Simulation summary

Ti10Sn3Sb3 (P-62m), (10-12) surface by PBEsol => surface formation energy 1.40 J/m²
BaZnGeSe$_4$ (Ama2, #40), (320)-oriented surface by r²SCAN (remark: may be polar) => surface formation energy 0.41 J/m²
Ba$_3$Sc$_4$O$_9$ (R$\bar{3}$c, #167) by r²SCAN => magnetic moment per atom 0.00 μ_B/atom
GaPbBi (I4mm, #107) by r2SCAN+rVV10 => elastic shear modulus 8 GPa, Young's modulus E 22 GPa
strontium fluorapatite (Sr$_5$(PO$_4$)$_3$F) by r2SCAN, without spin-orbit coupling, over all directions => conduction-band effective mass 0.50 mₑ
GeSb$_2$O$_5$ (Cmc2$_1$, #36) by HSE06 => computed energy gap 3.64 eV
HfOS (P2$_1$3, #198), (210)-oriented surface by r2SCAN+rVV10 => surface formation energy 1.36 J/m²
CuNpTe$_2$ (P2$_1$/c, #14) by r²SCAN => magnetic moment per atom 1.00 μ_B/atom
TeS$_2$ (R$\bar{3}$m, #166) by r2SCAN+rVV10 => heat of formation 0.09 eV per atom
IrPt (R$\bar{3}$m, #166) by r2SCAN+D4 => B$_0$ 326 GPa [measured: Ir0.5Pt0.5 (fcc solid solution, Fm-3m): bulk modulus = 321 GPa (300 K, synchrotron XRD in diamond anvil cell)]
calcite-type AlBO$_3$ by r2SCAN+rVV10 => heat of formation -3.01 eV per atom
SnAsTe$_3$ (R3m, #160), wavelength: 633, thickness: 10 by r2SCAN, from the optical spectrum => free-carrier plasma frequency ω$_p$ 3.91 eV
BaCa$_2$P$_2$ (P$\bar{3}$m1, #164), (10$\bar{1}$1)-oriented surface by r2SCAN+rVV10 => IP 3.39 eV
K4GaAl2Si3O12Br (Cc), (010) surface by r²SCAN (remark: may be polar) => surface formation energy 1.44 J/m²
Ca$_2$BiF (Cmcm, #63), temperature: 300 by r²SCAN => lattice thermal conductivity along the most conductive direction at 300 K (BTE, r2SCAN) 2.09 W/(m·K), κ$_L$ (avg., isotopically pure, 300 K, r2SCAN-BTE) 1.68 W/(m·K), proportion of heat-carrying phonon scattering due to four-phonon interactions in an r2SCAN BTE calculation at 300 K 11.5 %, thermal-conductivity-weighted median phonon mean free path at 300 K from r2SCAN BTE calculations 16.7 nm, r2SCAN-BTE κ$_l$ ∥ a at 300 K 1.64 W/(m·K), phonon thermal conductivity along b at 300 K from r²SCAN Boltzmann transport calculations 1.30 W/(m·K)
Cd3MnTe4 (Pmm2) by HSE06 => heat of formation -0.63 eV per atom
Rb2HgSnTe4 (I-42m) by derived from AMSET without the carriers' screening of phonons (r2SCAN's bands fitted to HSE06's, with spin-orbit coupling), and from the phonons' Boltzmann equation (r2SCAN+rVV10) => ZT_max (n-type, T = 900 K, κ$_{ph}$ scaled from 300 K) 0.972
CaPo (Fm-3m), temperature: 300, bands: hse06, carriers: holes, doping: 19 by strained cells' levels (r2SCAN, without spin-orbit coupling) => hole deformation potential 0.6 eV
ordered Sc$_2$Mg$_{0.5}$Zn$_{2.5}$ (P4/mmm, #123), (105)-oriented surface by r²SCAN => work function φ 3.92 eV
rhombohedral Sb$_2$Se$_3$ by Meep, on r2SCAN+D4 with the gap of HSE06 => extinction ratio of the wire grid at 248 nm 19.5 dB, 248 nm transmittance as a wire-grid polarizer 51 %
MgMnCr$_4$O$_8$ (F$\bar{4}$3m, #216) by r2SCAN+U, with HSE06's ε∞ => static k value 9.1
RhSbS (P2$_1$3, #198) by HSE06 => HSE06 maximum zone-center phonon frequency without the non-analytical term correction 361 cm⁻¹, absolute Raman efficiency of the dominant line in the 150 to 450 cm⁻¹ window at the HSE06 level 4312.5 10⁻⁹ per cm and steradian, HSE06-calculated total Raman efficiency S$_{tot}$ in the 150–450 cm⁻¹ window without LO lines 10180.0 10⁻⁹ per cm and steradian, area of the dominant Raman band in the 150–450 cm⁻¹ window normalised to the whole-spectrum area, from the HSE06 hybrid functional 34 %, position of the strongest Raman peak between 150 and 450 cm⁻¹ (HSE06) 201 cm⁻¹
Pt$_3$Cu$_4$Ag (Pmmm, #47) by r²SCAN => magnetic moment per atom 0.00 μ_B/atom
AlTa2O6 (Cmmm) by r2SCAN0 => computed minimum direct energy gap 2.36 eV, ρ$_{calc}$ 8.47 g/cm^3, energy relative to competing phases 38 meV per atom